[rVV10] C20H14F4O4 (P-1), at 0.5 GPa: volume = 9.5 Å3/atom; vs observed: C20H14F4O4 (P-1) at ambient pressure: volume 10.13 Å³/atom (203 K, diffraction)
[GGA-PBEsol] Fe3VZr2 (R-3m), spins parallel: volume = 14.0 Å3/atom
[PET-OMat-S (machine-learned potential)] Mn5Fe4Pd (P4/mmm): volume = 11.9 Å3/atom
[HSE06 hybrid DFT] RhNiCu3Al5 (P4mm), +2% biaxial strain in the (100) plane: volume = 13.1 Å3/atom